the study of a defect (r2SCAN, against HSE06's band edges) predicts that Be on Al's site in CuAu-ordered GaAlAs2 (space group P-4m2) has a defect's formation energy in mid-gap, under the growth that favours it of -0.13 eV. In experiments on Ta2O5 (β), the formation enthalpy is -489 kcal/mol (powder, 298.15 K, combustion bomb calorimetry). HSE06 gives Ta2O5 (space group P63/mmc) a formation energy of -2.91 eV/atom. r2SCAN predicts that the (10-10) surface of La3Ga5GeO14 (space group P321) has an ionization potential of 6.22 eV. r2SCAN gives RbW2O6 (space group Cmmm) a density of 6.89 g/cm³, an energy above competing phases of 47 meV/atom, a cohesive energy of 6.06 eV/atom and a states at Fermi level of 0.13 per eV per atom. r2SCAN gives zinc-blende SnSi a volume of 27.2 Å³/atom. HSEsol predicts that Ba₁₆CuAl₆TaSb₈S₄₀ (space group Cm) has a calculated band gap with spin-orbit coupling of 1.70 eV, a density of 4.25 g/cm³ and an energy above competing phases of 17 meV/atom. HSE06 gives Ca₄(CN₂)N₂ (space group P1̄) a magnetic moment of 0.00 μB/atom. In the lab, Ni2CuAl (alloy, Pm-3m) shows a formation enthalpy of -155.6 kJ/mol (high-temperature direct reaction calorimetry). r2SCAN predicts that Ni₂CuAl (space group Pmma) has a formation energy of -0.38 eV/atom. r2SCAN predicts that Zn4Al6S13 (space group I-43m) has a density of 2.64 g/cm³, an energy above competing phases of 131 meV/atom and a cohesive energy of 3.92 eV/atom. r2SCAN gives La₂Si₂O₇ (space group P2₁/m) a magnetic moment of 0.00 μB/atom. r2SCAN+rVV10 gives a (110) slab of Yb₃SiO (space group Pnma) a surface energy of 1.42 J/m2. r2SCAN gives the (001) surface of CrNb4V2SiO20 (space group P-4) a semilocal ionisation energy of 9.07 eV and a semilocal electron affinity of 6.87 eV. r2SCAN+rVV10 predicts that BaAgAsS₃ (space group P2₁/c) has a bulk modulus of 37 GPa. HSE06, as a correction to r2SCAN+rVV10 predicts that a (001) slab of NbReO₆ (space group P2₁) has an ionisation energy by HSE06 of 9.78 eV and an electron affinity by HSE06 at the most stable face of 6.56 eV. HSE06 gives CuZn4AlS6 (space group C2) a calculated least direct gap of 2.70 eV, a density of 3.85 g/cm³ and an energy above competing phases of 21 meV/atom. r2SCAN predicts that Hf₆NiPd (space group Pm3̄) has a bulk modulus of 130 GPa. r2SCANh gives Be₁₁CrSe₁₂ (space group Fdd2) (remark: the magnetic order is undecided) a magnetic moment of 0.17 μB/atom. r2SCAN predicts that La₃BeN₃ (space group P4/mmm) has a formation energy of -1.33 eV/atom. r2SCAN predicts that a (112̄8) slab of La₂Ni₂Se (space group P6₃/mmc) has a surface energy of 0.97 J/m2. r2SCAN gives the (010) surface of TaMoBC (space group Cmcm) an adsorption energy of whole CH4 in r2SCAN of -0.14 eV. r2SCAN gives a (100) slab of HfZn₂Al (space group P4/mmm) a surface energy of 1.96 J/m2. r2SCAN predicts that the (110) surface of PtIn (space group P213) has a surface energy of 1.03 J/m2. r2SCAN+rVV10 predicts that GeSb6Te (space group Pm) has a shear modulus of 21 GPa and a Young's modulus of 54 GPa. r2SCAN predicts that La₂TeO₆ (space group P2₁) has a bulk modulus of 83 GPa. r2SCAN gives Li₆MgHf₂Zr₂N₈ (space group R3̄m) a shear modulus of 127 GPa and a Young's modulus of 298 GPa. r2SCAN+rVV10 gives SrPmCdF₇ (space group P1̄) a density of 5.86 g/cm³ and an energy above competing phases of 16 meV/atom. r2SCAN+rVV10 gives a (010) slab of Al₇BN₈ (space group Cm) a surface energy of 2.96 J/m2. r2SCAN predicts that LiRh2O4 (space group Fd-3m) has a volume of 10.9 Å³/atom. r2SCAN gives Ba₄Ti₃O₁₀ (space group C2/c) a bulk modulus of 55 GPa. r2SCAN gives CoNi2Sn2S2 (space group C2/m) a magnetic moment of 0.22 μB/atom. r2SCAN predicts that La₃YS₆ (space group C2/m) has a volume of 29.8 Å³/atom. HSE06 gives BaPbI (space group R3̄m) a band gap of a free layer in HSE06 of 0.36 eV.